DFT results

revPBE predicts that a Ge_Ga center in LiPdGa2 (Fm-3m, no. 225) (substitution level 1/16) has a N(E) within ~0.4 eV of E_F of 0.262 states/eV per atom. PET-OMAD-S (machine-learned potential) gives wurtzite mercuric selenide(10-10) surface (P63mc, no. 186) (15.1 Å thick layer) a surface energy per unit area of 0.16 J/m². PBE predicts that zirconium monosilicide (P63/mmc, no. 194) has a calculated bandgap energy of 0.00 eV. Measurements on ZrSi (phase not stated) find a band gap of 0 eV (metallic, no gap). PBE+D3(BJ) gives HfTe5 (Cmcm) a volume of 31.7 Å³ per atom. Measurements on it find a volume of 32.95 Å³/atom (diffraction). r2SCAN gives a Si_Sb center in half-Heusler lithium zinc antimonide (substitution level 1/8) a calculated widest DOS gap near the Fermi level E_F of 0.924 eV and a calculated energy gap between occupied and unoccupied states of 0.000 eV. PBE predicts that CoAg(10-10) surface (R-3m, no. 166) (6.3 Å thick layer) has a ⟨d_NN⟩ of 2.524 Å, a height difference between the highest and lowest nuclei in the film of 5.264 Å and a minimum nearest-neighbour distance of 2.323 Å. PBEsol gives KLaTi2O6 (I-42m, no. 121) (remark: doubtful) a m_e* of 1.05 m0. rigid-ion Morse (force field) predicts that SnSiGe2O8 (P2, no. 3) has a volume of 9.8 Å³ per atom. r2SCAN gives Cd substituting for Li in LiAuS (Fddd) (1 in 8) a unit-cell edge length a of 8.913 Å, a b-axis lattice constant of 9.506 Å, a lattice constant c of 11.15 Å, a mean dopant-site bond length (CN = 4) of 2.773 Å and a relative change in volume per atom of 3.256 %. PBE+D3(BJ) gives a free-standing 2D crystal of PdNb2S3Se3 (Cm, no. 8) (2-layer slab) a cleavage energy E_cl of 0.55 J/m². LDA gives tin monocarbide(001) surface (Fm-3m, no. 225) (9.5 Å thick layer) (remark: doubtful) a N(E) within ~0.2 eV of E_F of 0.427 states/eV per atom. PBE predicts that zirconium mononitride (P63/mmc, no. 194) has a unit-cell edge length a of 3.193 Å, a lattice constant c of 5.681 Å, a density of 6.969 g cm⁻³, a ⟨d_NN⟩ of 2.327 Å and a minimum nearest-neighbour distance of 2.327 Å. In the lab, ZrN (Fm-3m) shows a density of 7290 kg/m³ (theoretical pore-free density).